monoclinic copper monoxide (space group C2/c, monoclinic) by revTPSS (remark: in its own antiferromagnetic order) -> net moment 0.00 μB per atom
Ag3VO4 (space group C2/c), on the r2SCAN structure by HSE06 with spin-orbit coupling -> theoretical band gap 2.03 eV
Ba$_{2}$YbTaO$_{6}$ (space group Fm-3m, cubic) by r2SCAN+rVV10 -> energy of formation -3.46 eV per atom
rock-salt PbTe (space group Fm-3m), on the r2SCAN+rVV10 structure by evGW0 -> theoretical least direct gap 1.28 eV [experiment: smallest direct gap = 0.32 eV (rocksalt, 300 K, direct)]
HgIn2Te4 (space group I-42m) by optB88-vdW -> energy of formation -0.26 eV per atom
beryllium (Be) (space group P6$_{3}$/mmc, hexagonal) by PBE+D3 -> lattice constant a 2.216 Å, lattice constant c 3.495 Å [experiment: a = 2.286, c = 3.584 Å (hcp)]
GdAgGe (space group P-62m, hexagonal) by r2SCAN+D4 (remark: in its own antiferromagnetic order) -> net moment 0.00 μB per atom
NaGe$_{3}$P$_{3}$ (space group Pmc2$_{1}$, orthorhombic) by optB88-vdW -> energy of formation -0.20 eV per atom
zirconium(IV) silicate (ZrSiO$_{4}$) (space group I4$_{1}$/amd, tetragonal) by LDA -> volume 10.7 Å³ per atom [experiment: volume = 10.88 Å³/atom (diffraction)]
Heusler alloy Ru$_{2}$TiGe by revTPSS -> volume 13.6 Å³ per atom
orthorhombic dinickel silicide by vdW-DF2 (remark: it relaxed far from the starting structure) -> elastic constant C33 249 GPa, elastic constant C44 52.1 GPa, elastic constant C66 76.1 GPa
CoPS3 (space group C2/m) by BEEF-vdW -> spin moment of Co 0.98 μB [experiment: ordered moment = 3.36 μB (for Co, at 4 K, by neutron diffraction, on a single crystal)]
pyrope garnet Mg$_{3}$Al$_{2}$Si$_{3}$O$_{12}$ by revTPSS -> theoretical least direct gap 5.19 eV [experiment: band gap = 8.7 eV (pyrope, 300 K, normal-incidence specular reflectance)]
C54-titanium disilicide by r2SCAN+rVV10 -> cohesive energy 5.41 eV per atom
L12 ErPt$_{3}$ by vdW-DF3-opt2 -> lattice constant a 4.068 Å [experiment: a = 4.052 Å (diffraction)]
ErBiW$_{2}$O$_{9}$ (space group Pnma, orthorhombic), structure relaxed at the r²SCAN level by G0W0 and the Bethe-Salpeter equation, for the lowest exciton, which may be dark or indirect (remark: 4f levels left out) -> theoretical optical gap 4.13 eV